According to GGA-PBEsol, V2WCN2 in P3m1 has a wavenumber of the lowest-lying optical phonon at the Brillouin zone centre (negative if imaginary) of 188.1 cm⁻¹.
At the MACE-MPA-0 (machine-learned potential) level, ordered Sc0.5In0.5N in R-3m shows a volume per atom of 12 Å³/atom.
At the RPBE level, C15 HfZn2 in Fd-3m shows an average DOS within approximately ±0.2 eV of the Fermi level of 1.146 states/eV per atom.
At the GGA-PBEsol level, Al3Sb2As in I-4m2 shows a crystal density of 4.080 g cm⁻³, a mean distance to the closest neighbouring atom of 2.581 Å, a lattice constant a of 4.253 Å, a lattice constant c of 17.98 Å and a mean bond length between the Sb site and its 4 nearest neighbours of 2.646 Å.
At the r²SCAN level, W2BSi in P-6m2 shows a formation enthalpy of 0.0 eV atom⁻¹.
At the DFT-LDA level, B2AsSb in P-4m2 (-1.5% biaxial strain in the (001) plane) shows a calculated lowest direct bandgap of 0.952 eV.
According to GGA-PBEsol, D022 titanium trialuminide has a crystal density of 3.435 g cm⁻³, a mean distance to the closest neighbouring atom of 2.698 Å, a lattice constant a of 3.816 Å, a lattice constant c of 8.551 Å and a mean bond length between the Ti site and its 12 nearest neighbours of 2.810 Å. As measured, it has a density of 3.3 g/cm³ and a = 3.846, c = 8.594 Å (D0_22).
At the SCAN level, potassium tetrabromopalladate in P4/mmm (uniaxial strain ∥ [001]: +2%) shows an electron effective mass of 0.78 mₑ.
At the GGA-PBEsol level, rock-salt barium sulphide in Fm-3m (+2.4% biaxial strain parallel to (001)) (remark: without LO-TO splitting) shows a highest-frequency Γ mode without LO–TO splitting of 163 cm⁻¹. As measured, unstrained BaS (Fm-3m) has a highest zone-centre phonon of 150 cm⁻¹ (infrared reflection TO mode).
According to GGA-PBEsol, MgZnSn in F-43m (remark: without LO-TO splitting) has a highest-frequency Γ mode without LO–TO splitting of 200 cm⁻¹.
At the r²SCAN level, AgCu2Sn in P-6m2 shows a basal-plane resistivity scaling figure of merit (ρ0λ) of 8.026 10⁻¹⁶ Ω m² and a ρλ figure of merit for c-axis transport of 7.837 10⁻¹⁶ Ω m².
According to r²SCAN, c-boron arsenide (biaxially strained by +2.4% in the (001) plane, cell otherwise fixed) has an electron effective mass of 0.30 mₑ.
According to GGA-PBEsol, α-boron (-0.8% biaxial strain parallel to (10-10)) has a wavenumber of the lowest-lying optical phonon at the Brillouin zone centre (negative if imaginary) of 488.7 cm⁻¹, a mean phonon thermal conductivity κph at a temperature of 300 K of 118.4 W/m·K, a lattice thermal conductivity κ⊥ (normal to c) at 300 K of 92.74 W/m·K, a phonon thermal conductivity along the c-axis at 300 K of 169.8 W/m·K and a mean phonon thermal conductivity κph at 300 K, excluding phonon-isotope scattering of 138.4 W/m·K. Experimentally, unstrained B (phase not stated) has a thermal conductivity of 27 W/(m K) (crystalline). Experimentally, unstrained B (rhombohedral, R-3m) has a thermal conductivity of 27 W/(m K) (298 K).
At the GGA-PBEsol level, wurtzite ZnS in P63mc (-3% biaxial strain in the (11-20) plane) shows a hole effective mass (harmonic mean over directions) of 0.448 mₑ, a Voigt–Reuss–Hill shear modulus of 32.37 GPa, a Hill-averaged Young's modulus of 86.75 GPa, a total energy per atom referenced to zero strain of 16.18 meV per atom and a direction-averaged in-plane stress σip (positive for tension) of -4.049 GPa. Experiment gives unstrained ZnS (P63mc) a hole mass of 0.49 m_e (in the basal plane, top), a shear modulus of 33.3 GPa (single crystal) and a Young's modulus of 87.3 GPa (single crystal).
According to GGA-PBEsol, ZrNb2C3 in P-3m1 (at the lattice parameters of TaNb2C3) has a ρλ figure of merit for c-axis transport of 10.60 10⁻¹⁶ Ω m².
According to GGA-PBEsol, lonsdaleite silicon has a calculated lowest direct bandgap of 0.958 eV. In the lab, Si (phase not stated) shows a smallest direct gap of 3.4 eV (4 K).